Computed values

Crystal; Space group; Functional; Result; observed
CeAgSb2; P4/nmm; r2SCAN+rVV10; max. atomic-sphere spin moment m_s 0.91 μ_B; ordered moment = 0.33 μB (tetragonal ZrCuSi2 type, for Ce, neutron powder diffraction)
Ti3VW; P-1; r2SCAN meta-GGA; max. atomic-sphere spin moment m_s 1.36 μ_B; -
AgCuGaF6; C2/c; r2SCAN+U; max. atomic-sphere spin moment m_s 0.81 μ_B; -
Mn3B7O13Cl; F-43c; r2SCAN+U; "max. atomic-sphere spin moment m_s 4.21 μ_B; mean spin splitting ⟨ΔE_s⟩ of the filled bands (topmost 1 eV) 0.002 eV; average spin splitting in the lowest 1 eV of unoccupied states 0.00 eV; ΔE (lowest non-altermagnetic order minus lowest altermagnetic order) 1.6 meV per magnetic atom"; -